Calculated properties

With GW (G₀W₀@PBEsol), we obtain for ordered GeS0.25Se0.75 (space group No. 6) a calculated electronic band gap of 1.03 eV. When GeS0.25Se0.75 (alloy, Pnma) is measured, the band gap is 1.27 eV (nanostructure, diffuse reflectance). Calculations on Li2TaNbS6 (space group No. 146) (+2% biaxial strain parallel to (0001)) with HSE06@PBE yield a calculated electronic band gap of 1.85 eV. With PBE0@PBE, we obtain for B-type yttrium(III) oxide a calculated electronic band gap of 6.57 eV. Experiment gives Y2O3 (bixbyite, Ia-3) a band gap of 5.5 eV. Calculations on ordered Al0.25Ga0.75P (space group No. 215) (-3% biaxial strain parallel to (001)) with GLLB-SC yield a calculated electronic band gap of 2.15 eV.